{"formula": "MgCdZnTe3", "sg": "P3m1", "xc": "PBE", "hole mass (harmonic mean over directions) [m_e]": 0.247, "shear modulus (Hill average) [GPa]": 14.93, "Young's modulus (Hill average) [GPa]": 39.46, "elastic constant C11 [GPa]": 59.41, "elastic constant C12 [GPa]": 26.18}
{"formula": "Ge4S7Se", "sg": "R3m", "case": "on the lattice of Sn4S7Se", "xc": "HSEsol", "remark": "doubtful: the step to a band edge, which was taken from another method's bands, may not hold here", "calculated smallest direct gap [eV]": 0.665}
{"formula": "Hg3ZnSSe3", "sg": "R3m", "case": "on the lattice of Cd3ZnSSe3", "xc": "PET-OMat-S (machine-learned potential)", "elastic constant C44 [GPa]": 14.19, "Poisson's ratio (Hill average)": 0.353, "longitudinal speed of sound in a polycrystal [km/s]": 3.219, "transverse speed of sound in a polycrystal [km/s]": 1.534, "elastic Debye temperature [K]": 170.7}
{"formula": "β-yttrium pyrosilicate", "xc": "PBE", "calculated smallest direct gap [eV]": 5.006}
{"formula": "TiTaS2Te2", "case": "sheet, on the lattice of HfTaS2Te2", "xc": "PBEsol", "work function [eV]": 4.80}
{"formula": "TaNbMo2Al12", "sg": "Pmmm", "xc": "MACE-MPA-0 (machine-learned potential)", "bulk modulus [GPa]": 159}
{"formula": "PbGe3S2Se2", "sg": "Imm2", "xc": "rev-vdW-DF2", "density [g/cm³]": 5.710, "mean distance to the nearest neighbour [Å]": 2.623, "lattice constant a [Å]": 5.677, "lattice constant b [Å]": 5.718, "lattice constant c [Å]": 11.59, "mean distance from the Pb site to its 6 nearest neighbours [Å]": 2.943}
{"formula": "MgZnO2", "sg": "P3m1", "case": "+0.5% biaxial strain in the (0001) plane", "xc": "rigid-ion Morse (force field)", "energy relative to the unstrained cell [meV/atom]": 0.269, "mean in-plane stress, positive in tension [GPa]": 0.712}
{"formula": "GeSc2Se2Te2", "sg": "Imm2", "case": "at 3 GPa", "xc": "PBE", "lattice constant a [Å]": 5.557, "lattice constant b [Å]": 5.715, "lattice constant c [Å]": 11.14, "density [g/cm³]": 5.405, "mean distance to the nearest neighbour [Å]": 2.690, "shortest distance from Ge to its first shell of neighbours [Å]": 2.605}
{"formula": "Sr3Pb3Nb4S16", "sg": "C2/m", "case": "on the lattice of Ba3Pb3Nb4S16", "xc": "HSE06@PBE", "calculated band gap [eV]": 2.63}
{"formula": "CuCrSO5", "sg": "C2/m", "xc": "PBE+U", "lattice constant a [Å]": 9.779, "lattice constant b [Å]": 6.346, "lattice constant c [Å]": 7.549, "β of the conventional cell [°]": 120.5}
{"formula": "Mo2SbS2", "sg": "P2_1/m", "case": "-3% biaxial strain in the (001) plane", "xc": "PBEsol", "density of states within about 0.2 eV of the Fermi level [states/eV per atom]": 0.332, "energy relative to the unstrained cell [meV/atom]": 21.47, "mean in-plane stress, positive in tension [GPa]": -6.235}
{"formula": "Ba2Sc4HfZrO12", "sg": "Pm", "case": "at 8 GPa", "xc": "optB88-vdW", "volume [Å³/atom]": 12.3}
{"formula": "SnGeSi4", "sg": "Imm2", "xc": "PBEsol", "volume [Å³/atom]": 22.6}
{"formula": "Ru2AsSe", "sg": "Pmm2", "xc": "LDA", "volume [Å³/atom]": 15.8}
{"formula": "SnGeSi4O12", "sg": "C2", "case": "-0.8% biaxial strain in the (001) plane", "xc": "PBEsol", "volume [Å³/atom]": 13.4}
{"formula": "NbOS", "sg": "Cmmm", "xc": "PBEsol", "volume [Å³/atom]": 15.2}
{"formula": "PdCo2NiSi8", "sg": "C2/m", "xc": "MACE-MPA-0 (machine-learned potential)", "volume [Å³/atom]": 13.8}
{"formula": "Fe3Co4PtPd4", "sg": "Pmm2", "xc": "SevenNet-0 (machine-learned potential)", "remark": "without LO-TO splitting", "highest zone-center phonon [cm-1]": 210}
{"formula": "cubic Li3Bi", "sg": "Fm-3m", "case": "-0.75% uniaxial strain along [111]", "xc": "r²SCAN", "hole mass (harmonic mean over directions) [m_e]": 0.209, "energy relative to the unstrained cell [meV/atom]": 0.289, "uniaxial stress, positive in tension [GPa]": -0.672}
{"formula": "Na2In2GeS6", "sg": "Cc", "case": "+0.8% uniaxial strain along [001]", "xc": "PET-MAD-S 1.6 (machine-learned potential)", "energy relative to the unstrained cell [meV/atom]": 0.191, "uniaxial stress, positive in tension [GPa]": 0.310}
{"formula": "Rb2Se3", "sg": "Cmc21", "case": "-2.25% uniaxial strain along [010], other dimensions held", "xc": "PBEsol", "remark": "doubtful", "hole mass (harmonic mean over directions) [m_e]": 1.267}
{"formula": "Fe2PtPd", "sg": "P4/mmm", "xc": "PBE", "volume [Å³/atom]": 13.9}
{"formula": "Mo4Se7Te", "sg": "Pm", "case": "+4.5% biaxial strain in the (001) plane", "xc": "PBE+D3(BJ)", "volume [Å³/atom]": 21.7}
{"formula": "BaSrFeBiO6", "sg": "F-43m", "case": "+1% uniaxial strain along [110]", "xc": "PBEsol", "remark": "not the ground state", "magnetic moment [μB/atom]": 0.30}
{"formula": "ZrTiSe4", "sg": "P2/m", "case": "+3% biaxial strain in the (100) plane, other dimensions held", "xc": "PBE+D3(BJ)", "mean distance to the nearest neighbour [Å]": 2.609, "shortest distance from Zr to its first shell of neighbours [Å]": 2.688, "longest distance from Zr to its first shell of neighbours [Å]": 2.690}
{"formula": "ScN (scandium nitride)", "sg": "F-43m", "case": "on the lattice of GaN", "xc": "PBEsol", "electron effective mass [m_e]": 0.79}
{"formula": "BaPbZr2O6", "sg": "P4/mmm", "case": "-4.5% uniaxial strain along [110]", "xc": "LDA", "remark": "doubtful", "hole mass (harmonic mean over directions) [m_e]": 1.408, "energy relative to the unstrained cell [meV/atom]": 21.39}
{"formula": "TiSnO4", "sg": "P6_3mc", "xc": "HSE03", "calculated band gap [eV]": 5.43}
{"formula": "double perovskite tricalcium tungstate", "case": "-0.8% biaxial strain in the (001) plane", "xc": "PBE", "lattice constant a [Å]": 5.537, "lattice constant b [Å]": 5.818, "lattice constant c [Å]": 9.845, "density [g/cm³]": 5.069, "mean distance to the nearest neighbour [Å]": 2.051, "shortest distance from O to its first shell of neighbours [Å]": 1.930, "observed": "Ca3WO6 (P21/c): a = 5.546, b = 5.809 Å (powder X-ray diffraction, on the paper's own axes)"}
{"formula": "Ta5Al2C3", "sg": "R-3m", "case": "at 16 GPa", "xc": "PBE", "lattice constant a [Å]": 3.036, "lattice constant c [Å]": 48.69, "density [g/cm³]": 12.75, "mean distance to the nearest neighbour [Å]": 2.282, "shortest distance from C to its first shell of neighbours [Å]": 2.149, "longest distance from C to its first shell of neighbours [Å]": 2.185}
{"formula": "Mg2SnGeN4", "sg": "Pc", "xc": "PET-MAD-S 1.6+D3(BJ) (machine-learned potential)", "formation energy [eV/atom]": -0.68}